Q: What does SevenNet-0 (machine-learned potential) give for HfMo2N3 (#164) (remark: doubtful: it relaxed to a cell whose proportions differ from the given one's by over 8%; without LO-TO splitting)?
A: The highest zone-center phonon is 398 cm-1.

Q: What does DFT-PBEsol give for SbNbO4 (#2) (remark: doubtful: it relaxed to a cell whose proportions differ from the given one's by over 8%; without LO-TO splitting)?
A: The highest zone-center phonon is 860 cm-1.

Q: What does DFT-PBEsol give for B2 RuAl (#221) (remark: without LO-TO splitting)?
A: The highest zone-center phonon is 323 cm-1.

Task: estimate the PET-OMAD-S (machine-learned potential) result for GeBiAsTe4 (#119) (remark: without LO-TO splitting).
Answer: highest zone-center phonon 130 cm-1

Task: estimate the DFT-PBEsol result for antifluorite K2OsBr6 (remark: without LO-TO splitting).
Answer: highest zone-center phonon 226 cm-1

Q: What does SevenNet-0 (machine-learned potential) give for Zr6Al2CO (C2/m) (remark: without LO-TO splitting)?
A: The highest zone-center phonon is 552 cm-1.

Task: estimate the DFT-PBEsol result for ordered InSb0.5As0.5 (#115) (remark: without LO-TO splitting).
Answer: highest zone-center phonon 196 cm-1

Task: estimate the PET-OMat-S (machine-learned potential) result for zinc-blende Sn0.5Ge0.5 (P = 4.5 GPa) (remark: without LO-TO splitting).
Answer: highest zone-center phonon 244 cm-1

Task: estimate the MACE-MPA-0 (machine-learned potential) result for Na6CS (P-6m2) (remark: without LO-TO splitting).
Answer: highest zone-center phonon 302 cm-1

Task: estimate the MACE-MPA-0 (machine-learned potential) result for KAg2AuO2 (#44) (remark: doubtful: it relaxed to a cell whose proportions differ from the given one's by over 8%; without LO-TO splitting).
Answer: highest zone-center phonon 540 cm-1

Task: estimate the EAM (force field) result for Co2PdNi (P21/m) (remark: without LO-TO splitting).
Answer: highest zone-center phonon 286 cm-1

Task: estimate the GFN1-xTB (tight binding) result for Ga3Al3As5Sb (#8) (remark: without LO-TO splitting).
Answer: highest zone-center phonon 369 cm-1

Q: What does r2SCAN+D3(BJ) give for LiCuS (#216) (P = 4 GPa) (remark: without LO-TO splitting)?
A: The highest zone-center phonon is 427 cm-1.

Task: estimate the DFT-PBE result for D022 TaGa3 (remark: without LO-TO splitting).
Answer: highest zone-center phonon 215 cm-1

Q: What does rigid-ion Morse (force field) give for ordered Sn0.5Ge0.5O2 (#65) (ε_[010] = +1.5%, uniaxial) (remark: without LO-TO splitting)?
A: The highest zone-center phonon is 901 cm-1.

Q: What does r2SCAN+D3(BJ) give for Zr2As3PS12 (#6) (strained +0.75% in shear between [001] and [010]) (remark: without LO-TO splitting)?
A: The highest zone-center phonon is 631 cm-1.

When unstrained Cs2TeCl6 (Fm-3m) is measured, the highest zone-centre phonon is 289 cm⁻¹ (single crystal, Raman).
Task: estimate the DFT-PBEsol result for vacancy-ordered double perovskite Cs2TeCl6 (#225) (+2% (001) biaxial strain) (remark: without LO-TO splitting).
Answer: highest zone-center phonon 277 cm-1

Task: estimate the DFT-PBE result for YPd2Si2 (I4/mmm) (remark: without LO-TO splitting).
Answer: highest zone-center phonon 438 cm-1

In the lab, AlAs (zinc blende, F-43m) shows a highest zone-centre phonon of 363 cm⁻¹ (Raman).
Q: What does GFN1-xTB (tight binding) give for wurtzite AlAs (remark: without LO-TO splitting)?
A: The highest zone-center phonon is 343 cm-1.

Task: estimate the DFT (LDA) result for Sn4S7Se (R3m) (remark: without LO-TO splitting).
Answer: highest zone-center phonon 315 cm-1

Task: estimate the PET-MAD-S 1.6 (machine-learned potential) result for ordered GeS0.5Se1.5 (#5) (ε_[001] = -1.6%, uniaxial) (remark: without LO-TO splitting).
Answer: highest zone-center phonon 358 cm-1

Q: What does DFT-PBE give for ordered Mg0.5Zn0.5O (#160) (+2% (0001) biaxial strain) (remark: without LO-TO splitting)?
A: The highest zone-center phonon is 516 cm-1.

Q: What does optB88-vdW give for CoTi2 (#225) (remark: without LO-TO splitting)?
A: The highest zone-center phonon is 267 cm-1.

Task: estimate the DFT-PBEsol result for CaMg2Bi2 (#164) (ε_[1-100] = +0.5%, uniaxial) (remark: without LO-TO splitting).
Answer: highest zone-center phonon 233 cm-1